HSE06 run on Zn2SSe [No. 31] finished: theoretical band gap = 2.81 eV
r2SCAN run on Ti3Rh5 [No. 55] finished: theoretical band gap = 0.00 eV
PBE run on PbMg2S2Se [P3m1] finished: theoretical band gap = 1.57 eV
rev-vdW-DF2 run on Z phase (NbCrN), (001) biaxial strain, ε_∥ = -1.5%, ε_⊥ = 0 finished: theoretical band gap = 0.00 eV
PBE run on Ti3V2Si3 [No. 193], biaxial ε_∥ = -1.5%, (10-10) plane finished: theoretical band gap = 0.00 eV
SCAN run on YAgS2O8 [No. 38] finished: theoretical band gap = 3.21 eV
HSE06 run on sodium fluoride [No. 225], lattice fixed to that of AgF finished: theoretical band gap = 7.64 eV [experiment: unstrained NaF (NaCl structure, Fm-3m): band gap = 11.6 eV]
PBEsol run on B3AlIn2N6 [P31m] finished: theoretical band gap = 1.97 eV
GLLB-SC run on Cs2TeSe2 [No. 36], uniaxial strain ∥ [010]: +0.8% finished: theoretical band gap = 1.80 eV
AM05 run on digallium pentatelluride [No. 87] finished: theoretical band gap = 0.89 eV [experiment: Ga2Te5 (I4/m): smallest direct gap = 1.36 eV (film, optical absorption corrected for scattering)]
PBEsol run on In2MnFeO6 [No. 187], biaxial ε_∥ = +1.5%, (0001) plane finished: theoretical band gap = 0.00 eV
revPBE run on Nb2CSi [No. 166], at 15 GPa finished: theoretical band gap = 0.00 eV
PBEsol run on BaSrO2 [No. 166], biaxial ε_∥ = -3.6%, (11-20) plane finished: theoretical band gap = 2.18 eV
GW (G0W0@PBE) run on SnSi2Ge3 [No. 119] finished: theoretical band gap = 0.69 eV
SCAN run on SrPbZr2O6 [No. 123] finished: theoretical band gap = 3.39 eV
HSE06 run on Sc5GaN6 [P4/mmm] finished: theoretical band gap = 1.06 eV
LDA run on TiVGe2Si2 [No. 5], shear strain of +3.6% between the [010] and [100] directions finished: theoretical band gap = 0.00 eV
HSE06 run on barium metatitanate [No. 38], at 9 GPa finished: theoretical band gap = 3.45 eV [experiment: BaTiO3 (P4mm) at ambient pressure: band gap = 3.1 eV (bulk)]
PBE run on GaInO3 [No. 12], at 4 GPa finished: theoretical band gap = 1.20 eV [experiment: GaInO3 (β-Ga2O3 type, C2/m) at ambient pressure: band gap = 3.3 eV (approximate)]
PBE0@PBE run on Ge4SSe2Te [No. 6], +3.6% axial strain along [100] at fixed cross-section (remark: doubtful: the k-points may have missed a band edge, or a crossing of bands) finished: theoretical band gap = 1.92 eV
PBEsol run on MgB2H8 [No. 164] finished: theoretical band gap = 4.43 eV
GW (G0W0@PBE) run on hexagonal boron nitride finished: theoretical band gap = 4.86 eV [experiment: band gap = 6.4 eV (hexagonal, approximate)]
HSE06 run on dirubidium telluride [No. 225], lattice fixed to that of K2Te finished: theoretical band gap = 3.08 eV [experiment: unstrained Rb2Te (phase not stated): band gap = 3.3 eV]
vdW-DF-cx run on Ir2CoNi5Si8 [No. 6], at 6 GPa finished: theoretical band gap = 0.00 eV
HSE06 run on alpha-diiron trioxide [No. 167], ferromagnetic finished: theoretical band gap = 2.25 eV [experiment: Fe2O3 (hematite (corundum type), R-3c): band gap = 2.0 eV (literature experiment)]
PBEsol run on Cu2MnGaSe4 [No. 82], uniaxial strain ∥ [001]: +1% finished: theoretical band gap = 0.00 eV
GFN1-xTB (tight binding) run on SnGe8Si [No. 8], biaxial ε_∥ = +3%, (001) plane finished: theoretical band gap = 0.00 eV
PBE0@PBE run on ZrHfS4 [No. 115] finished: theoretical band gap = 2.48 eV
PBE0@PBE run on HfMoO5 [No. 6], uniaxial strain ∥ [100]: +3% finished: theoretical band gap = 3.23 eV
GW (G0W0@PBE) run on GaAl2PAs2 [No. 156] finished: theoretical band gap = 1.83 eV
HSE06 run on InGaAl2Sb4 [No. 156], biaxial ε_∥ = -1%, (0001) plane finished: theoretical band gap = 0.62 eV
PBE0@PBE run on bismuth selenide chloride [No. 62], at 6 GPa finished: theoretical band gap = 2.29 eV